DFT results

[r2SCAN] monoclinic Ti₃SnO₈ (titanium tin oxide) (space group No. 3): formation energy = -2.9 eV/atom
[r2SCAN+U+rVV10] delafossite CuGaO₂ (space group No. 166): formation energy = -1.6 eV/atom
[r2SCAN] tetragonal intermetallic LaTi₂Ir₂ (space group No. 139): formation energy = -0.9 eV/atom
[r2SCAN] orthorhombic intermetallic YCoAl₂ (space group No. 63): formation energy = -0.5 eV/atom
[r2SCAN] triclinic SrCaB₅O₉Cl·H₂O (space group No. 1): formation energy = -2.6 eV/atom
[r2SCAN] CaH4P2O8 (space group P-1): formation energy = -2.1 eV/atom; vs experimental value: formation enthalpy = -744.4 kcal/mol (298 K)
[r2SCAN+rVV10] AgCdInPo3 (space group Cm): formation energy = -0.2 eV/atom
[r2SCAN] Ag2HfTeO6 (space group R3): formation energy = -1.6 eV/atom
[r2SCAN] SiBCNH3Cl5 (space group P21/m): formation energy = -0.9 eV/atom
[r2SCAN] tetragonal HfCuSi₂ (hafnium copper silicide) (space group No. 129): formation energy = -0.5 eV/atom
[r2SCAN+U] monoclinic Rb₂Mn₃O₄ (rubidium manganese oxide) (space group No. 15): formation energy = -1.8 eV/atom
[r2SCAN] orthorhombic intermetallic Ba₃Zn₈ (space group No. 71): formation energy = -0.2 eV/atom
[r2SCAN] YBi(PO4)2 (space group I-4m2): formation energy = -2.7 eV/atom
[r2SCAN+rVV10] tetragonal Cs₂Na₄Zn₂O₅ (cesium sodium zinc oxide) (space group No. 136): formation energy = -1.5 eV/atom
[r2SCAN] orthorhombic intermetallic HfZr₂Ni (space group No. 63): formation energy = -0.2 eV/atom
[r2SCAN] monoclinic Zn₂Sn₂As₃P (space group No. 5): formation energy = -0.3 eV/atom
[r2SCAN] orthorhombic Zr₂Mn₄P₃ (zirconium manganese phosphide) (space group No. 38): formation energy = -0.9 eV/atom
[r2SCAN] HfTa5Mo6 (space group Immm): formation energy = -0.1 eV/atom
[r2SCAN+U] phenacite-type Li₂MoO₄: formation energy = -2.2 eV/atom; vs experimental value: formation enthalpy = -1520 kJ/mol (298.15 K, National Bureau of Standards evaluation of thermochemical measurements)
[r2SCAN] La2Ir2O7 (space group Fd-3m): formation energy = -2.2 eV/atom
[r2SCAN+rVV10] cubic AcOF (space group No. 216): formation energy = -4.1 eV/atom
[r2SCAN] tetragonal Ti₅RhSb₂ (titanium rhodium antimonide) (space group No. 140): formation energy = -0.6 eV/atom
[LAK] KBe4P3 (space group P4/mmm): formation energy = -0.4 eV/atom
[r2SCAN+D4] triclinic P₂Br₄ (space group No. 2): formation energy = -0.3 eV/atom
[r2SCAN+rVV10] orthorhombic MgGaF₅ (magnesium gallium fluoride) (space group No. 20): formation energy = -3.3 eV/atom
[r2SCAN] orthorhombic GdFeSb₃ (gadolinium iron antimonide) (space group No. 57): formation energy = -0.5 eV/atom
[r2SCAN] TaRu3 (space group Pm-3m): formation energy = -0.2 eV/atom
[r2SCAN+U] orthorhombic Sr₃Ni₂O₅ (strontium nickel oxide) (space group No. 71): formation energy = -2.2 eV/atom
[r2SCAN] hexagonal Ti₅Sb (titanium antimonide) (space group No. 189): formation energy = -0.2 eV/atom
[r2SCAN+rVV10] HoTiO3Cl (space group C2/m): formation energy = -3.5 eV/atom
[r2SCAN+rVV10] monoclinic InTeS (space group No. 14): formation energy = -0.5 eV/atom
[r2SCAN] LiI (space group Fm-3m): formation energy = -1.4 eV/atom; vs experimental value: formation enthalpy = -270.3 kJ/mol (cubic, 298 K)